Simulation summary

* ZrTiO4 (space group P2/c): r2SCAN meta-GGA E_f -3.48 eV/atom [measured: ZrTiO4 (orthorhombic alpha-PbO2 type, disordered, Pbcn): formation enthalpy = -2015 kJ/mol (powder, 298 K, oxide-melt solution calorimetry with tabulated oxide enthalpies)]
* La2Te2O7 (space group Fd-3m): r2SCAN meta-GGA E_f -2.22 eV/atom
* Ag3ScSb2S6 (space group P-31c): r²SCAN+rVV10 E_f -0.59 eV/atom
* PtZn2Ga (space group P4/mmm): r²SCAN+rVV10 E_f -0.33 eV/atom
* Ca2La2Mn2O9 (space group P321): HSE06 hybrid DFT E_f -2.72 eV/atom
* HfGe2O6 (space group Pbcn): r2SCAN meta-GGA E_f -2.46 eV/atom
* Y3Al3V2O12 (space group Ia-3d): HSE06 hybrid DFT E_f -3.32 eV/atom
* Ba2CaCu2Si2 (space group R-3m): rev-vdW-DF2 E_f -0.35 eV/atom
* simple cubic Sn: r²SCAN+rVV10 E_f 0.10 eV/atom [measured: Sn (grey, Fd-3m): formation enthalpy = -2.09 kJ/mol (298 K, relative to white Sn)]
* K2AgSb (space group Cmcm): r2SCAN meta-GGA E_f -0.51 eV/atom
* ZnGeN2 (space group I-42d): r2SCAN meta-GGA E_f -0.29 eV/atom
* K2Hf(AsO4)2 (space group P-3): r2SCAN meta-GGA E_f -2.20 eV/atom
* HfPt4 (space group I4/m): r2SCAN meta-GGA E_f -0.79 eV/atom
* Ni2RuAl2Te (space group P4/nmm): r2SCAN meta-GGA E_f -0.49 eV/atom
* TiCuGaGe (space group Pmmm): r2SCAN meta-GGA E_f -0.32 eV/atom
* Cu16In8Al8SnS31 (space group P1): r²SCANh E_f -0.79 eV/atom